Computed values

Formula & Symmetry & Case & Functional & Volume [Å³/atom] & experimental value \\
\hline
orthorhombic W2B3 & Imm2 & +0.5% (100) biaxial strain & SevenNet-0 (machine-learned potential) & 10.0 & - \\
cubic SrPbO3 (strontium plumbate) & Pm-3m & - & HSE06 & 15.0 & SrPbO3 (Pnma): volume = 14.54 Å³/atom (diffraction) \\
orthorhombic PbIr2Ca2 & Immm & - & r2SCAN & 22.9 & - \\
monoclinic ordered Sr0.5Ca0.5N2 & C2 & under 4 GPa & PBEsol & 13.0 & - \\
orthorhombic AgGaSe2 (silver gallium selenide) & Fdd2 & - & PBEsol & 24.3 & AgGaSe2 (I-42d): volume = 24.26 Å³/atom (diffraction) \\
tetragonal Ga2MgTe4 & I422 & under 4 GPa & PBEsol & 25.9 & - \\
PuAl & P4/mmm & - & r2SCAN & 21.8 & - \\
tetragonal Au8Ni & I4/mmm & -1% axial strain in the [100] direction & EAM (force field) & 16.3 & - \\
tetragonal ZnSe (zinc selenide) & P42/mnm & +0.75% (100) biaxial strain & PBEsol & 23.7 & unstrained ZnSe (F-43m): volume = 22.55 Å³/atom (diffraction) \\
cubic RhMnZrGe & F-43m & - & MS2 & 14.6 & - \\
LuGa3 & I4/mmm & - & PET-OMat-S (machine-learned potential) & 19.2 & LuGa3 (Pm-3m): volume = 18.11 Å³/atom (diffraction) \\
Nb4AlGa & Cmmm & - & r2SCAN & 17.2 & - \\